* WTiN (space group P2/m): PET-OMAD-S (machine-learned potential) (remark: without LO-TO splitting) highest zone-center phonon frequency 655 cm⁻¹
* CaCu2Te2 (space group P-3m1): SevenNet-l3i5 (machine-learned potential) (remark: without LO-TO splitting) highest zone-center phonon frequency 174 cm⁻¹
* CaGe (calcium germanide) (space group Cmcm, orthorhombic), -3% biaxial strain in the (001) plane: GGA-PBEsol (remark: without LO-TO splitting) highest zone-center phonon frequency 241 cm⁻¹
* YNbGe (space group P4/nmm): PET-OMat-S (machine-learned potential) (remark: without LO-TO splitting) highest zone-center phonon frequency 234 cm⁻¹
* SrPdF6 (space group Fm-3m): SevenNet-l3i5 (machine-learned potential) (remark: without LO-TO splitting) highest zone-center phonon frequency 648 cm⁻¹
* Li2CuBi intermetallic (space group Cmcm, orthorhombic): GGA-PBEsol (remark: without LO-TO splitting) highest zone-center phonon frequency 360 cm⁻¹
* In3Ga2As5 (indium gallium arsenide) (space group R3m, rhombohedral), +3% biaxial strain in the (0001) plane: GGA-PBEsol (remark: without LO-TO splitting) highest zone-center phonon frequency 251 cm⁻¹ [lab value: unstrained In0.6Ga0.4As (alloy, F-43m): highest zone-centre phonon 255 cm⁻¹ (far-infrared reflectivity)]
* BeCuP (space group R-3m): GGA-PBEsol (remark: without LO-TO splitting) highest zone-center phonon frequency 466 cm⁻¹
* Ti2ZrS4Se2 (space group P3m1, trigonal), +1% biaxial strain in the (0001) plane: r2SCAN+D3(BJ) (remark: without LO-TO splitting) highest zone-center phonon frequency 355 cm⁻¹
* KCa2TaO5 (potassium calcium tantalum oxide) (space group Immm, orthorhombic): GGA-PBEsol (remark: without LO-TO splitting) highest zone-center phonon frequency 733 cm⁻¹
* half-Heusler HfPdSn: GGA-PBEsol (remark: without LO-TO splitting) highest zone-center phonon frequency 192 cm⁻¹
* ZrPtZn (space group P-62m): HSEsol (remark: without LO-TO splitting) highest zone-center phonon frequency 224 cm⁻¹